At the HSE06@PBE level, CdSSeZn in P3m1 shows a calculated bandgap energy of 2.01 eV. In experiments on Cd0.5Zn0.5S0.5Se0.5 (wurtzite, P63mc), the band gap is 2.45 eV (film, 300 K, optical transmission). According to r2SCAN+rVV10, NiMn in Amm2 (at 5 GPa) has a calculated bandgap energy of 0.00 eV. Experimentally, NiMn (L1_0, P4/mmm) at ambient pressure has a band gap of 0 eV (a metal, no gap).